First-principles data

crystal; symmetry; system; method; remark; result; experiment
Sn3Br4I2; P-3m1; -; r2SCAN+rVV10; -; CBM effective mass 0.53 m_0; -
Nb₃Ru; Pm3̄n; -; SG4; -; density of electronic states g(E) within roughly 0.2 eV on either side of the Fermi level 0.716 states/eV per atom; -
CSe2; Pbcn; -; SG4; -; computed band gap Eg 2.05 eV; -
CoCu₃; Pm3̄m; -; PET-OMat-S (machine-learned potential); -; "polycrystalline longitudinal sound velocity 4.967 km/s; aggregate shear-wave velocity VS 2.425 km/s; elastic Debye temperature θD 358.0 K"; -
Ag₃MnSe₄; I4̄2m; no spin; r2SCAN meta-GGA; -; density of electronic states g(E) within roughly 0.4 eV on either side of the Fermi level 0.609 states/eV per atom; -
AgCa₄N₂Sn; Amm2; -; r2SCAN meta-GGA; -; volume 21.4 Å³ per atom; -
Li8Se3SO16; P2; -; r2SCAN meta-GGA; -; "strong-absorption edge at α = 10 × 10⁴ cm⁻¹ 5.538 eV; power reflection coefficient at 589 nm 6.675 %; index of refraction at 589 nm 1.697; k (589 nm) 0.000; index of refraction at 193 nm 1.951; k (193 nm) 0.285"; -
C₂₀H₂₀AsF₆O₄S₁₂; P1̄; -; PBEsol+D3(BJ); -; density of electronic states g(E) within roughly 0.4 eV on either side of the Fermi level 0.072 states/eV per atom; -
EuMg2Ag4; I4/mmm; -; DFT (PBEsol); -; "power reflection coefficient at 589 nm 72.59 %; index of refraction at 589 nm 1.294; k (589 nm) 3.690; index of refraction at 193 nm 0.879; k (193 nm) 1.388"; -
Mo₈V; I4/mmm; +2.4% biaxial strain in the (001) plane; BEEF-vdW; -; volume 16.1 Å³ per atom; -
Co₂InY; P6₃/mmc; -; BEEF-vdW; -; volume 18.2 Å³ per atom; -
C₈H₁₈N₂S₄; C2/m; -; HSE06+D3; -; computed direct band gap 3.263 eV; -
Al₂CuNi₃; P3m1; +2.4% biaxial strain in the (11-20) plane; r2SCAN meta-GGA; -; "lattice parameter a 2.672 angstrom; lattice parameter c 12.06 angstrom; D_calc 6.678 g/cm3; mean nearest-neighbour distance 2.478 angstrom; shortest bond length from Ni to its first coordination sphere 2.459 angstrom; maximum distance from Ni to its first-shell neighbors 2.672 angstrom"; -
Au₂PdTa; Pmmn; -; MN12-L; -; "power reflection coefficient at 589 nm 47.19 %; index of refraction at 589 nm 3.763; k (589 nm) 2.411; index of refraction at 193 nm 1.447; k (193 nm) 2.281"; -
Co₆Ir₃MoNb₂; Pmmm; -2.4% biaxial strain in the (001) plane; DFT (PBEsol); -; "maximum distance from Nb to its first-shell neighbors 2.697 angstrom; strain perpendicular to the (001) plane 2.285 %"; -
AgAuLa₆O₁₂; C2/m; -1.5% biaxial strain in the (001) plane; HSE06 hybrid DFT; -; volume 15.2 Å³ per atom; -
In₂Lu₆O; Fm3̄m; +1% biaxial strain in the (001) plane; r2SCAN meta-GGA; -; "D_calc 10.21 g/cm3; mean nearest-neighbour distance 2.570 angstrom; shortest bond length from In to its first coordination sphere 3.329 angstrom; maximum distance from In to its first-shell neighbors 3.361 angstrom; strain perpendicular to the (001) plane -0.917 %"; -
Li₂SnO₃ (lithium stannate); Cmc2₁; -; rigid-ion Morse (force field); doubtful: it relaxed to a cell whose proportions differ from the given one's by over 8%; lowest q = 0 optical phonon frequency ν_opt (minus sign if imaginary) 46.50 cm⁻¹; -
Hf4InC2Sb; P-6m2; -; rMS-RPBEl; -; volume 17.4 Å³ per atom; -
Ca₂SnO₄ (calcium orthostannate); Pbam; +1.5% biaxial strain in the (010) plane; PBEsol+D3(BJ); -; CBM effective mass 0.36 m_0; -
CrFePt₂; Pmm2; -; DFT (PBEsol); "not the ground state; doubtful"; "density of electronic states g(E) within roughly 0.4 eV on either side of the Fermi level 1.026 states/eV per atom; spin polarization P close to the Fermi level 1.59 %; max. atomic spin moment ms 2.604 μ_B"; -
Nb₃V₅; P4/mmm; -; DFT (PBEsol); -; density of electronic states g(E) within roughly 0.2 eV on either side of the Fermi level 1.578 states/eV per atom; -
ordered Cd₀.₇₅Hg₀.₂₅S; Amm2; -1.5% biaxial strain in the (010) plane; r2SCAN meta-GGA; -; computed band gap Eg 1.15 eV; -
14H-silicon carbide; P3m1; -; DFT (PBEsol); -; volume 10.3 Å³ per atom; volume = 10.35 Å³/atom (diffraction)